DFT results

GFN1-xTB (tight binding) predicts that α-Sn (Fd-3m) (+0.8% uniaxial strain along [001]) has a volume of 34.5 Å³ per atom. When unstrained Sn (Fd-3m) is measured, the volume is 34.19 Å³/atom (diffraction).
GGA-PBEsol gives Cu₃TaSe₄ (copper tantalum selenide) (P-43m) (remark: without LO-TO splitting) a highest zone-center phonon frequency of 279 cm⁻¹.
GGA-PBEsol predicts that AgCuGa₂Se₄ (I-4) has a volume of 23.1 Å³ per atom.
rev-vdW-DF2 predicts that CO₄Si (Cmmm) has a volume of 7.6 Å³ per atom.
r²SCAN gives hcp Ni (P63/mmc) a volume of 10.6 Å³ per atom. In the lab, Ni (Fm-3m) shows a volume of 10.94 Å³/atom (diffraction).
GGA-PBEsol predicts that CeCu₂GeSi (I4mm) has a lattice constant a of 4.068 Å, a lattice constant c of 9.839 Å, a density of 7.503 g/cm³, a mean distance to the nearest neighbour of 2.516 Å, a shortest distance from Cu to its first shell of neighbours of 2.356 Å and a longest distance from Cu to its first shell of neighbours of 2.429 Å.
GGA-PBE predicts that AsGaIn₄Sb₄ (R3m) has a lattice constant a of 4.573 Å, a lattice constant c of 56.04 Å, a density of 5.356 g/cm³ and a mean distance to the nearest neighbour of 2.761 Å.
MACE-MPA-0 (machine-learned potential) predicts that Bi₅Sb₃ (R3m) has a volume of 35.4 Å³ per atom.
GGA-PBE gives Co2FeIn (P4/mmm) a mean Fermi velocity of 4.741 10⁵ m/s and a largest spin moment on one atom of 2.800 μB.
rev-vdW-DF2 gives SnCdSeTe (R3m) a volume of 27.6 Å³ per atom.
PET-OMat-S (machine-learned potential) predicts that Pb6S5Se (P-3m1) (-2.4% biaxial strain in the (0001) plane) has a volume of 26.9 Å³ per atom.
GGA-PBEsol predicts that ordered Zr₀.₅Ti₀.₅O₂ (P2/c) has a volume of 12.8 Å³ per atom.
GGA-PBEsol gives In₃O₆Sc (R-3) (R-3-type order, 50% pairs of dissimilar atoms) an energy relative to the R3 order of 1.313 meV/atom.
CHGNet 0.3.0 (machine-learned potential) gives AgTaO3 (Pm-3m) (-2% biaxial strain in the (001) plane) a lowest optical phonon at the zone centre (negative if imaginary) of -180.4 cm⁻¹.
GGA-PBE gives NaLiAl2O4 (Pc) (-2% biaxial strain in the (100) plane) a lattice constant a of 5.150 Å, a lattice constant b of 6.672 Å, a lattice constant c of 5.297 Å, a density of 2.698 g/cm³, a mean distance to the nearest neighbour of 1.852 Å and a shortest distance from Al to its first shell of neighbours of 1.745 Å.
LDA predicts that Co₂Si₂Zr (I4/mmm) has a density of states within about 0.2 eV of the Fermi level of 0.507 states/eV per atom.
GGA-PBE predicts that InGaZnO4 (R3m) (+2.4% biaxial strain in the (0001) plane, other dimensions held) has a mean distance to the nearest neighbour of 2.041 Å, a shortest distance from In to its first shell of neighbours of 2.253 Å and a longest distance from In to its first shell of neighbours of 2.259 Å.
SevenNet-l3i5 (machine-learned potential) gives CsF₆KSn (P3m1) a volume of 19.9 Å³ per atom.
GGA-PBEsol predicts that CoPt (Pm-3m) has a formation energy of 0.12 eV per atom. When CoPt (P4/mmm) is measured, the formation enthalpy is -25 kJ/mol, or -0.13 eV/atom (thermochemical compilation).
GGA-PBE predicts that Cu3Au-type NiPt₃ (+1% biaxial (001) strain at constant perpendicular cell length) has a net magnetic moment of 0.00 μB per atom.
optB88-vdW predicts that cubic barium dichloride (Fm-3m) (remark: doubtful: it includes the strain energy of another functional's geometry) has a formation energy of -2.85 eV per atom. In the lab, BaCl2 (α, Pnma) shows a formation enthalpy of -858.6 kJ/mol (298.15 K, solution calorimetry).
LDA gives TaNbC2 (P-6m2) (+1.6% biaxial strain in the (0001) plane, other dimensions held) a density of states within about 0.2 eV of the Fermi level of 0.430 states/eV per atom, a mean Fermi velocity of 6.293 10⁵ m/s, an energy relative to the unstrained cell of 12.54 meV/atom and a mean in-plane stress, positive in tension of 9.449 GPa.
SevenNet-0+D3(BJ) (machine-learned potential) predicts that GeO₈Si₂Sn (Cmm2) has a formation energy of -2.19 eV per atom.
LDA predicts that GaI₂NbP₂ (P2/m) has a density of states within about 0.2 eV of the Fermi level of 0.545 states/eV per atom.
GGA-PBE gives AlCu₂O₄Sc (P-3m1) a mean electron effective mass of 0.59 electron masses.
HSE06@PBE predicts that Al₃As₂P (I-4m2) (-2.25% strain along [100], no Poisson relaxation) has a computed band gap of 1.97 eV.
WC gives BaSnHf2O6 (Pmm2) a computed band gap of 3.14 eV.
GGA-PBEsol predicts that Sc2GaAlO6 (P-6m2) (-3.6% biaxial strain in the (11-20) plane, other dimensions held) (remark: doubtful) has an energy relative to the unstrained cell of 43.09 meV/atom.
GGA-PBE gives Fe5Si3 (P63/mcm) a lattice constant a of 6.700 Å, a lattice constant c of 4.678 Å, a density of 6.639 g/cm³ and a mean distance to the nearest neighbour of 2.317 Å. As measured, Fe5Si3 (P63/mcm) has a = 6.752, c = 4.741 Å (hexagonal Mn5Si3-type, 300 K, powder x-ray diffraction) and a density of 6.55 g/cm³ (hexagonal).
GGA-PBEsol predicts that caesium silver antimony chloride double perovskite (+2% biaxial (110) strain at constant perpendicular cell length) has a static dielectric constant of 15.5.
HSE06@PBE gives Bi₂Mg₂O₇ (C2/m) a computed smallest direct gap of 1.925 eV.
SevenNet-l3i5 (machine-learned potential) gives O₆Pb₂TaTi (P4/mmm) (ε_[100] = -1%, uniaxial) an energy relative to the unstrained cell of 1.082 meV/atom and a uniaxial stress, positive in tension of -2.667 GPa.